Simulation summary

At the rev-vdW-DF2 level, a sheet of Hf3TiSe8 (+0.5% uniaxial strain in its plane, at right angles to a shortest lattice vector) shows an electron affinity χ of 5.38 eV. According to MACE-MPA-0 (machine-learned potential), YAlO₃ (R3̄c, rhombohedral) has a ΔE relative to R32 of -191.9 meV/atom. At the DFT-PBEsol level, A-type La₂O₃ (remark: without LO-TO splitting) shows a top zone-centre optical mode of 439 1/cm. Experiment gives it a highest zone-centre phonon of 408 cm⁻¹ (single crystal, Raman spectroscopy). At the DFT-PBE level, ZrTiSi2 (Pmm2) shows an average volume per atom of 16.4 Å³ per atom. According to SevenNet-l3i5 (machine-learned potential), LuGa₂AlO₆ (R3, rhombohedral) (R3 order with 23% unlike pairs) has an average volume per atom of 10.5 Å³ per atom. According to r2SCAN+D3(BJ)-ATM, La₂YAl₃O₉ (P3̄m1, trigonal) has a formation energy from the elements of -3.63 eV/atom. At the DFT (LDA) level, Ga₃AlN₄ (P3m1, trigonal) (+1% biaxial strain in the (0001) plane) shows a relative change in the (0001) interplanar spacing of -0.499 %. At the MACE-MPA-0 (machine-learned potential) level, Cu₂GaScO₄ (P3̄m1, trigonal) shows an arithmetic mean of the Voigt and Reuss shear moduli of 45.51 GPa, a VRH Young's modulus of 122.3 GPa, an elastic tensor component C11 of 184.9 GPa, an elastic tensor component C12 of 76.51 GPa, an elastic tensor component C13 of 89.38 GPa and an elastic tensor component C33 of 347.1 GPa. According to DFT-PBEsol, Cd₅S₄Te (R3m, rhombohedral) has a lattice parameter along the a axis of 4.210 angstrom, a length of lattice vector c of 51.80 angstrom, a D_calc of 5.123 g/cc, a mean NN distance of 2.549 angstrom, a shortest Te nearest-neighbour distance of 2.735 angstrom and a maximum distance from Te to its first-shell neighbors of 2.803 angstrom. At the SevenNet-l3i5 (machine-learned potential) level, PtMnSb (I4̄m2, tetragonal) (remark: not the ground state; doubtful) shows a bulk modulus B of 108 GPa. According to PW91, Ga2AsSb (P3m1) (on the lattice of Al2AsSb) has a calculated energy band gap of 0.00 eV. Experiment gives unstrained GaAs0.5Sb0.5 (alloy, F-43m) a band gap of 0.81 eV. At the PBE+D3(BJ) level, NaAgSe (P4/nmm, tetragonal) (+1.5% biaxial strain in the (001) plane, other dimensions held) shows a strain energy E_s of 2.600 meV/atom and a mean in-plane stress (negative in compression) of 1.321 GPa. At the PBE0 level, LaScB₂O₆ (R3̄, rhombohedral) (+1.5% uniaxial strain along [11-20]) shows a calculated energy band gap of 7.38 eV. At the SCAN level, Ba₂CaWO₆ (I4/m, tetragonal) shows a calculated E_g^dir of 3.278 eV. Experiment gives it a band gap of 3.6 eV (powder, diffuse reflectance). According to PET-OMat-S (machine-learned potential), CuZn₃O₄ (C2/m, monoclinic) has an average volume per atom of 10.4 Å³ per atom. At the DFT-PBE level, Cd3Sc2SiO8 (Cm) (remark: doubtful) shows a hole effective mass (harmonic mean over directions) of 2.383 m_0. At the DFT-PBE level, WZ InAs (+2% uniaxial strain along [1-100]) shows a lowest optical phonon frequency at Γ (imaginary shown as negative) of 38.76 1/cm. According to DFT-PBEsol, TiMoN₂ (Pmm2, orthorhombic) has a formation energy from the elements of -1.29 eV/atom. At the PBE+U level, Mn₃Tl₂Te₆O₁₈ (P1̄, triclinic) shows a largest single-site spin moment (m_max) of 4.610 μ_B. According to DFT-PBE, MgCd₂Mn₃Te₆ (P4/mmm, tetragonal) (at 2 GPa) has a DOS within ~0.4 eV of E_F of 0.383 states/eV per atom, a DOS spin polarization near E_F of -7.84 % and a largest single-site spin moment (m_max) of 4.280 μ_B. At the bond-order (force field) level, Cd₄Te₃Se (P4̄3m, cubic) (+5.4% shear strain between [001] and [110]) shows a strain energy E_s of 6.302 meV/atom and a shear stress τ of 1.142 GPa. At the DFT-PBE level, nickeline (NiAs) (P63/mmc) shows a DOS within ~0.2 eV of E_F of 0.553 states/eV per atom and a mean carrier speed at the Fermi energy of 5.819 10⁵ m/s. At the DFT (LDA) level, NaTlIn₂C₂ (P6̄m2, hexagonal) shows a DOS within ~0.2 eV of E_F of 0.251 states/eV per atom. According to PET-MAD-S 1.6 (machine-learned potential), KInF₄ (I4̄m2, tetragonal) has an average volume per atom of 16.6 Å³ per atom.